Computed values

Y2C electride; LDA; mean atomic volume: 22 Å³/atom [measured: volume = 22.71 Å³/atom (diffraction)]
Cs3RbPb4Br12 [Pm]; MACE-MPA-0 (machine-learned potential); mean atomic volume: 40 Å³/atom
trigonal Pb3Zr2TiO9 [P3m1, no. 156]; HSE06; mean atomic volume: 14 Å³/atom
Ba3MgN [Pm-3m]; WC; mean atomic volume: 35 Å³/atom
Heusler Co2FeSi, uniaxial [001] strain of -1.2%; OFR2; mean atomic volume: 11 Å³/atom
MgHg2ZnO4 [Cm]; r2SCAN; mean atomic volume: 14 Å³/atom
cubic LiZrCu4 [F-43m, no. 216]; BLYP; mean atomic volume: 15 Å³/atom
tetragonal ordered GeS0.5Se0.5 [I4_1/amd, no. 141], P = 2 GPa; PET-MAD-S 1.6 (machine-learned potential); mean atomic volume: 21 Å³/atom
SrLa2S2F4 [I4/mmm], +0.5% biaxial strain in the (001) plane; PET-MAD-S 1.6 (machine-learned potential); mean atomic volume: 18 Å³/atom
hexagonal Al2O3 [P6_3/mmc, no. 194], P = 12 GPa; PET-OMat-S (machine-learned potential); mean atomic volume: 9 Å³/atom [measured: Al2O3 (R-3c) at ambient pressure: volume = 8.50 Å³/atom (diffraction)]
HfNbSi2C4 [P3m1], -1.5% biaxial strain in the (0001) plane; optB88-vdW; mean atomic volume: 13 Å³/atom
hexagonal-diamond Ge; PBEsol; mean atomic volume: 23 Å³/atom [measured: Ge (Fd-3m): volume = 22.63 Å³/atom (298 K, diffraction)]
Pb3GeSe4 [P4/mmm]; HSE06; mean atomic volume: 28 Å³/atom
orthorhombic Co4ZrTaSi4 [Cmmm, no. 65], +0.8% equibiaxial strain in (001); r2SCAN; mean atomic volume: 13 Å³/atom
chalcopyrite CuGaS2 [I-42d, no. 122]; PBEsol; mean atomic volume: 18 Å³/atom [measured: volume = 18.75 Å³/atom (diffraction)]
monoclinic ZnWO4 [P2/c, no. 13], uniaxial [001] strain of +1.2%; LDA; mean atomic volume: 11 Å³/atom [measured: unstrained ZnWO4 (P2/c): volume = 11.03 Å³/atom (diffraction)]
chalcopyrite ZnSiP2 [I-42d, no. 122]; PET-OMat-S (machine-learned potential); mean atomic volume: 19 Å³/atom
rhombohedral LaFeO3 [R-3c, no. 167], P = 5 GPa; PBEsol (remark: doubtful); mean atomic volume: 11 Å³/atom [measured: LaFeO3 (Pnma) at ambient pressure: volume = 12.10 Å³/atom (50 K, diffraction)]
tetragonal ScRh2Cu [P4/mmm, no. 123]; PET-OMat-S (machine-learned potential); mean atomic volume: 15 Å³/atom
monoclinic MoAu [P2_1/m, no. 11]; PET-OMAD-S (machine-learned potential); mean atomic volume: 16 Å³/atom
Li3SbSe2S2 [Fmm2]; vdW-DF3-opt2; mean atomic volume: 23 Å³/atom
delafossite AgInO2 [R-3m]; PBEsol; mean atomic volume: 15 Å³/atom [measured: volume = 14.63 Å³/atom (diffraction)]
triclinic Mg2V2O7 [P-1, no. 2], uniaxial [100] strain of -0.8%; r2SCAN; mean atomic volume: 12 Å³/atom [measured: unstrained Mg2V2O7 (P-1): volume = 12.13 Å³/atom (diffraction)]
TiTe2 [Cm]; HSE06+D3(BJ); mean atomic volume: 25 Å³/atom [measured: TiTe2 (P-3m1): volume = 26.76 Å³/atom (diffraction)]